Calculated properties

Compound  Symmetry  Method  Remark  Highest phonon wavenumber at q = 0 (without LO–TO splitting) [cm^-1]  measured
cubic SrMn7O12  -  r2SCAN+U  without LO-TO splitting  579  -
ZnAl2SeS3  P1  DFT (r2SCAN)  without LO-TO splitting  440  -
BaSbO3  R-3  DFT (r2SCAN)  has imaginary modes; without LO-TO splitting  606  BaSbO3 (breathing-distorted cubic perovskite, Fm-3m): highest zone-centre phonon 672 cm⁻¹ (powder, Raman scattering)
Fe2V2O7  C2/m  r2SCAN+U  without LO-TO splitting  889  -
KMnCl3·2H2O  P-1  r2SCAN+U  without LO-TO splitting  3560  -
FrAuSiS3  C2/m  r2SCAN+rVV10  without LO-TO splitting  579  -
Ba2Sr(PO4)2  R-3m  DFT (r2SCAN)  without LO-TO splitting  1069  -
BaCrAsO6  P312  r2SCAN+U  without LO-TO splitting  725  -
FeSb2  Pnnm  DFT (r2SCAN)  without LO-TO splitting  268  highest zone-centre phonon 277 cm⁻¹ (at 5 K, by infrared reflectance, on a single crystal)
Fe3Co4Al  P4/mmm  DFT (r2SCAN)  without LO-TO splitting  361  -
cubic Laves phase ThIr2  -  DFT (r2SCAN)  has imaginary modes; without LO-TO splitting  206  -
CdBeTe2  Cm  r2SCAN+rVV10  without LO-TO splitting  454  -